Calculated properties

NbTaN2 (Amm2, No. 38), (100) face, 10.3 Å film | PET-OMat-S (machine-learned potential) | surface energy: 2.67 J/m2
NbTiO4 (Cmmm, No. 65), (100) face, 9.9 Å film | SevenNet-l3i5 (machine-learned potential) | surface energy: 0.80 J/m2
Pd (Fm-3m, No. 225), H_i^{×} center, 27-atom cell | DFT (PBEsol) (remark: doubtful: the average over energy may be far from the value at the Fermi level itself, and can even change the other way) | density of states within about 0.4 eV of the Fermi level: 1.480 states/eV per atom
MoWS2Se2 (Cm, No. 8), 2D sheet, 2 layers | optB88-vdW | hole mass (harmonic mean over directions): 1.324 m_e
La2ScInO6 (P21/c), (010) surface, 11.7 Å film | MACE-MPA-0 (machine-learned potential) | surface energy: 1.02 J/m2
BiSbGa2Te6 (Pm, No. 6), 2D sheet, 1 layer | SevenNet-0+D3(BJ) (machine-learned potential) | cleavage energy: 0.34 J/m2
ZnMg3Ge2Si2N8 (P1, No. 1) | GLLB-SC | hole mass (harmonic mean over directions): 1.474 m_e
4H-SnS2 (P63mc, No. 186), 2D sheet, 2 layers | HSE06@PBE | calculated band gap: 2.24 eV; vs lab value: bulk SnS2 (4-layer polytype, P63mc): band gap = 2.22 eV (optical absorption)
V2NbTaO10 (Pm, No. 6) | DFT (r2SCAN) | energy of formation: -2.66 eV/atom
Ga2S3 (Imm2, No. 44) | PBEsol+D3 | calculated band gap: 1.45 eV; vs lab value: Ga2S3 (α, monoclinic, Cc): optical gap = 3.44 eV
Cu3VSe3S (R3m) | DFT (PBEsol) (remark: doubtful: it includes the strain energy of another functional's geometry) | energy of mixing from Cu3VS4 and Cu3VSe4 in the P-43m structure: -2.332 meV/atom
PtNi3As8 (R-3, No. 148) | PET-OMat-S (machine-learned potential) | bulk modulus: 117 GPa